DFT results

[SevenNet-0 (machine-learned potential)] Au3Mg [I4/mmm]: elastic constant C44 = 9.73 GPa, Poisson's ratio (Hill average) = 0.461, longitudinal speed of sound in a polycrystal = 2.909 km/s, transverse speed of sound in a polycrystal = 0.783 km/s, elastic Debye temperature = 101.7 K
[PBEsol] Ni2V2Si3Ge [P4mm]: formation energy = -0.29 eV per atom
[r2SCAN+D3(BJ)] C18H4Cl4As4S4 [P-1], at 2 GPa (remark: doubtful: two programs disagree under rVV10): lattice constant c = 9.864 Å
[optB88-vdW] LaPtInO6 [P312], constrained to the LaPtAlO6 lattice: density of states within about 0.2 eV of the Fermi level = 0.857 states/eV per atom
[r²SCAN] Sr3Mg2Ag2Bi4 [P-3m1]: bulk modulus = 40 GPa
[HISS] MgNi2Te3 [P6322]: density of states within about 0.4 eV of the Fermi level = 0.387 states/eV per atom
[r²SCAN] Zn2Ga3AlIn2 [Immm]: density of states within about 0.2 eV of the Fermi level = 0.315 states/eV per atom
[PBEsol] Zr4FeN2 [Cmcm], spin-polarized, FM: formation energy = -1.22 eV per atom
[HSE06] rhombohedral Ba2BiTaO6, shear strain of +1.2% between the [1-100] and [0001] directions: computed smallest direct gap = 3.620 eV, energy relative to the unstrained cell = 0.015 meV/atom, shear stress = 0.308 GPa [measured: Ba2BiTaO6 (R-3): band gap 3.2 eV (film, 40 nm, optical absorption)]
[vdW-DF3-opt2] PtS2 [P21/c]: volume = 19.3 Å³ per atom [measured: PtS2 (P-3m1): volume 18.26 Å³/atom (diffraction)]
[HSE06] Ni9Cd3CN2 [P-3m1]: density of states within about 0.4 eV of the Fermi level = 0.407 states/eV per atom
[PBEsol] ordered SnS0.2Te0.8 [R-3m], 8 GPa: computed band gap = 0.00 eV
[r²SCAN] Ti8AgAuAl6 [I4/mmm]: density of states within about 0.4 eV of the Fermi level = 0.847 states/eV per atom
[r²SCAN] Ta2Rh2GaAl [P-6m2]: volume = 15.1 Å³ per atom
[GW (G₀W₀@PBEsol)] Cd3S2Te [Cm], +4.5% biaxial strain parallel to (001), zero out-of-plane strain: computed band gap = 0.92 eV
[GW (G₀W₀@HSE06)] Na2La2BiCl5 [I4/mmm]: computed band gap = 0.77 eV